{"compound": "Sr4FeRuO8", "space_group": "Cmmm", "method": "r2SCAN+U", "rms displacement along one axis at 298 K (Sr) [Å]": 0.081, "rms displacement along one axis at 298 K (Fe) [Å]": 0.064, "rms displacement along one axis at 298 K (Ru) [Å]": 0.054, "rms displacement along one axis at 298 K (O) [Å]": 0.093}
{"compound": "K3Zn2F7", "space_group": "I4/mmm", "observed": "volume = 14.60 Å³/atom (diffraction)", "method": "r2SCAN meta-GGA", "volume [Å³ per atom]": 14}
{"compound": "CaAu2F12", "space_group": "C2", "method": "r2SCAN and r2SCAN+rVV10", "highest polar longitudinal frequency [cm-1]": 677}
{"compound": "SnVO2", "space_group": "#12", "method": "r2SCAN+U", "net moment [μB per atom]": 0.0}